{"formula": "Li2Si7O15", "sg": "Aem2", "xc": "r2SCAN+rVV10", "V/N [Å³ per atom]": 13.3}
{"formula": "zirconium nickel stannide half-Heusler", "experiment": "volume = 19.04 Å³/atom (diffraction)", "xc": "r2SCAN", "V/N [Å³ per atom]": 19.1}
{"formula": "lithium copper nitride (Li8CuN3)", "sg": "P6/mmm", "xc": "r2SCAN+rVV10", "V/N [Å³ per atom]": 10.6}
{"formula": "LiZnBO3", "sg": "C2/c", "xc": "r2SCAN", "V/N [Å³ per atom]": 9.7}
{"formula": "lithium rhodium platinum germanide (Li4Rh6PtGe6)", "sg": "Im-3m", "xc": "r2SCAN", "V/N [Å³ per atom]": 15.1}
{"formula": "calcium rhodium phosphide (CaRhP)", "sg": "Pnma", "xc": "PBE", "V/N [Å³ per atom]": 17.7}
{"formula": "Ba2HfPoO6", "sg": "C2/m", "xc": "PBEsol", "V/N [Å³ per atom]": 15.5}
{"formula": "Al(TeO3)F", "sg": "P3", "xc": "r2SCAN", "V/N [Å³ per atom]": 17.6}